cubic ReMo₂Mn (space group F-43m, no. 216); MACE-MPA-0 (machine-learned potential) (remark: not the ground state); isotropic shear modulus μ (Hill approximation): 108.4 GPa; Hill-averaged Young's modulus: 283.5 GPa; elastic stiffness coefficient c11: 362.4 GPa; elastic stiffness coefficient c12: 187.1 GPa; elastic stiffness coefficient c44: 125.0 GPa; Poisson's ratio (Voigt–Reuss–Hill average): 0.307
rhombohedral Ca₂Pt₃Sn (space group R-3m, no. 166); SevenNet-l3i5 (machine-learned potential); isotropic shear modulus μ (Hill approximation): 35.99 GPa; Hill-averaged Young's modulus: 97.73 GPa; elastic stiffness coefficient c11: 166.7 GPa; elastic stiffness coefficient c12: 83.82 GPa; elastic stiffness coefficient c13: 85.74 GPa; elastic stiffness coefficient c33: 188.8 GPa
rhombohedral NaLa₂FeO₆ (space group R-3, no. 148); MACE-MPA-0 (machine-learned potential); isotropic shear modulus μ (Hill approximation): 25.27 GPa; Hill-averaged Young's modulus: 69.29 GPa; elastic stiffness coefficient c11: 135.2 GPa; elastic stiffness coefficient c12: 61.67 GPa; elastic stiffness coefficient c13: 57.94 GPa; elastic stiffness coefficient c33: 185.0 GPa
trigonal Na₃AgLi₂Sb₂ (space group P3m1, no. 156); PET-OMat-S (machine-learned potential); isotropic shear modulus μ (Hill approximation): 9.34 GPa; Hill-averaged Young's modulus: 24.93 GPa; max. Γ phonon freq. (computed cell): 326.2 cm^-1; Poisson's ratio (Voigt–Reuss–Hill average): 0.335; polycrystalline P-wave velocity: 3.191 km s⁻¹; transverse wave speed cT in a polycrystalline solid: 1.588 km s⁻¹
monoclinic KAgAcScSe₄ (space group P2/m, no. 10); PBEsol; isotropic shear modulus μ (Hill approximation): 18.88 GPa; Hill-averaged Young's modulus: 50.08 GPa; max. Γ phonon freq. (computed cell): 233.1 cm^-1; Poisson's ratio (Voigt–Reuss–Hill average): 0.326; polycrystalline P-wave velocity: 3.553 km s⁻¹; transverse wave speed cT in a polycrystalline solid: 1.804 km s⁻¹
CsCl-type YAg; PET-OMAD-S (machine-learned potential); isotropic shear modulus μ (Hill approximation): 27.64 GPa; Hill-averaged Young's modulus: 72.99 GPa; elastic stiffness coefficient c11: 92.87 GPa; elastic stiffness coefficient c12: 55.17 GPa; elastic stiffness coefficient c44: 35.72 GPa; Poisson's ratio (Voigt–Reuss–Hill average): 0.320 [measured: C11 = 102.4 GPa (300 K, experiment quoted from Morris et al. 2004), C12 = 54 GPa (300 K, experiment quoted from Morris et al. 2004), C44 = 37.2 GPa (300 K, experiment quoted from Morris et al. 2004)]
Mg6GeO8 (space group Fm-3m); PET-OMat-S (machine-learned potential); isotropic shear modulus μ (Hill approximation): 96.42 GPa; Hill-averaged Young's modulus: 233.5 GPa; elastic stiffness coefficient c11: 234.9 GPa; elastic stiffness coefficient c12: 84.40 GPa; elastic stiffness coefficient c44: 113.8 GPa; Poisson's ratio (Voigt–Reuss–Hill average): 0.211
orthorhombic Y₂Sc₂AlN₅ (space group Immm, no. 71); PET-OMat-S (machine-learned potential); isotropic shear modulus μ (Hill approximation): 117.6 GPa; Hill-averaged Young's modulus: 286.9 GPa; Poisson's ratio (Voigt–Reuss–Hill average): 0.220; polycrystalline P-wave velocity: 8.188 km s⁻¹; transverse wave speed cT in a polycrystalline solid: 4.907 km s⁻¹; Debye temperature from elastic constants: 698.3 K
tetragonal Ba₃Lu₂O₇ (space group I4/mmm, no. 139); MACE-MPA-0 (machine-learned potential); isotropic shear modulus μ (Hill approximation): 40.85 GPa; Hill-averaged Young's modulus: 105.8 GPa; elastic stiffness coefficient c11: 171.9 GPa; elastic stiffness coefficient c12: 54.07 GPa; elastic stiffness coefficient c13: 46.77 GPa; elastic stiffness coefficient c33: 138.4 GPa
monoclinic AlNbO₄; r²SCAN; isotropic shear modulus μ (Hill approximation): 83.44 GPa; Hill-averaged Young's modulus: 218.9 GPa; Poisson's ratio (Voigt–Reuss–Hill average): 0.312; polycrystalline P-wave velocity: 8.394 km s⁻¹; transverse wave speed cT in a polycrystalline solid: 4.388 km s⁻¹
orthorhombic Pb₃S₂Se (space group Cmcm, no. 63); PET-OMAD-S (machine-learned potential); isotropic shear modulus μ (Hill approximation): 23.97 GPa; Hill-averaged Young's modulus: 62.29 GPa; Poisson's ratio (Voigt–Reuss–Hill average): 0.300; polycrystalline P-wave velocity: 3.247 km s⁻¹; transverse wave speed cT in a polycrystalline solid: 1.737 km s⁻¹; Debye temperature from elastic constants: 193.4 K
In4GaP3As2 (space group Imm2); PET-OMat-S (machine-learned potential); isotropic shear modulus μ (Hill approximation): 30.77 GPa; Hill-averaged Young's modulus: 78.05 GPa; Poisson's ratio (Voigt–Reuss–Hill average): 0.269; HV (empirical estimate): 4.646 GPa; polycrystalline P-wave velocity: 4.483 km s⁻¹; transverse wave speed cT in a polycrystalline solid: 2.522 km s⁻¹
monoclinic Ca₂Hf₃O₈ (space group C2/m, no. 12); PBEsol; isotropic shear modulus μ (Hill approximation): 53.21 GPa; Hill-averaged Young's modulus: 139.5 GPa; Poisson's ratio (Voigt–Reuss–Hill average): 0.311; polycrystalline P-wave velocity: 5.328 km s⁻¹; transverse wave speed cT in a polycrystalline solid: 2.791 km s⁻¹
orthorhombic VAl (space group Cmmm, no. 65); PET-OMAD-S (machine-learned potential) (remark: doubtful: it relaxed to a cell whose proportions differ from the given one's by over 8%); isotropic shear modulus μ (Hill approximation): 53.52 GPa; Hill-averaged Young's modulus: 143.0 GPa; Poisson's ratio (Voigt–Reuss–Hill average): 0.336; polycrystalline P-wave velocity: 6.805 km s⁻¹; transverse wave speed cT in a polycrystalline solid: 3.383 km s⁻¹; Debye temperature from elastic constants: 470.8 K
Mg3HgS2Se2 (space group Pmm2); PET-OMAD-S (machine-learned potential); isotropic shear modulus μ (Hill approximation): 14.38 GPa; Hill-averaged Young's modulus: 39.46 GPa; max. Γ phonon freq. (computed cell): 331.4 cm^-1; Poisson's ratio (Voigt–Reuss–Hill average): 0.372; polycrystalline P-wave velocity: 4.131 km s⁻¹; transverse wave speed cT in a polycrystalline solid: 1.865 km s⁻¹
tetragonal Nb₃IrRu₂ (space group P4/mmm, no. 123); PET-OMat-S (machine-learned potential); isotropic shear modulus μ (Hill approximation): 62.07 GPa; Hill-averaged Young's modulus: 170.7 GPa; elastic stiffness coefficient c11: 320.5 GPa; elastic stiffness coefficient c12: 156.2 GPa; elastic stiffness coefficient c13: 188.1 GPa; elastic stiffness coefficient c33: 351.0 GPa
hexagonal Zr₄CdSiC₂ (space group P-6m2, no. 187); SevenNet-0 (machine-learned potential); isotropic shear modulus μ (Hill approximation): 45.96 GPa; Hill-averaged Young's modulus: 123.4 GPa; elastic stiffness coefficient c11: 192.8 GPa; elastic stiffness coefficient c12: 98.26 GPa; elastic stiffness coefficient c13: 103.1 GPa; elastic stiffness coefficient c33: 178.5 GPa
cubic Ti₂TaCd (space group Fm-3m, no. 225); MACE-MPA-0 (machine-learned potential); isotropic shear modulus μ (Hill approximation): 40.35 GPa; Hill-averaged Young's modulus: 108.7 GPa; elastic stiffness coefficient c11: 146.5 GPa; elastic stiffness coefficient c12: 104.2 GPa; elastic stiffness coefficient c44: 62.08 GPa; Poisson's ratio (Voigt–Reuss–Hill average): 0.347
trigonal CsAlBiH (space group P3m1, no. 156); PET-MAD-S 1.6 (machine-learned potential); isotropic shear modulus μ (Hill approximation): 15.63 GPa; Hill-averaged Young's modulus: 38.69 GPa; elastic stiffness coefficient c11: 59.85 GPa; elastic stiffness coefficient c12: 16.07 GPa; elastic stiffness coefficient c13: 11.86 GPa; elastic stiffness coefficient c33: 32.76 GPa
tetragonal MgLaPd₂Ga (space group I-4m2, no. 119); MACE-MPA-0 (machine-learned potential); isotropic shear modulus μ (Hill approximation): 17.00 GPa; Hill-averaged Young's modulus: 47.06 GPa; elastic stiffness coefficient c11: 78.57 GPa; elastic stiffness coefficient c12: 60.73 GPa; elastic stiffness coefficient c13: 60.29 GPa; elastic stiffness coefficient c33: 91.44 GPa
rhombohedral BaMoF₆ (space group R-3m, no. 166); MACE-MPA-0 (machine-learned potential) (remark: doubtful: the cell is unstable against strain in DFT); isotropic shear modulus μ (Hill approximation): 16.73 GPa; Hill-averaged Young's modulus: 44.36 GPa; elastic stiffness coefficient c11: 68.67 GPa; elastic stiffness coefficient c12: 37.44 GPa; elastic stiffness coefficient c13: 22.23 GPa; elastic stiffness coefficient c33: 80.83 GPa
monoclinic BiSb₃S₄Te₂ (space group Cm, no. 8); PET-OMAD-S+D3(BJ) (machine-learned potential); isotropic shear modulus μ (Hill approximation): 21.93 GPa; Hill-averaged Young's modulus: 56.88 GPa; max. Γ phonon freq. (computed cell): 245.8 cm^-1; Poisson's ratio (Voigt–Reuss–Hill average): 0.297
orthorhombic ordered TiSi₀.₇₅Ge₀.₂₅ (space group Cmmm, no. 65); PET-MAD-S 1.6 (machine-learned potential); isotropic shear modulus μ (Hill approximation): 44.88 GPa; Hill-averaged Young's modulus: 120.7 GPa; Poisson's ratio (Voigt–Reuss–Hill average): 0.345; polycrystalline P-wave velocity: 6.242 km s⁻¹; transverse wave speed cT in a polycrystalline solid: 3.036 km s⁻¹; Debye temperature from elastic constants: 413.2 K
orthorhombic YTi₃ (space group Cmcm, no. 63); PET-OMat-S (machine-learned potential); isotropic shear modulus μ (Hill approximation): 29.28 GPa; Hill-averaged Young's modulus: 77.45 GPa; Poisson's ratio (Voigt–Reuss–Hill average): 0.322; polycrystalline P-wave velocity: 4.874 km s⁻¹; transverse wave speed cT in a polycrystalline solid: 2.495 km s⁻¹; Debye temperature from elastic constants: 303.9 K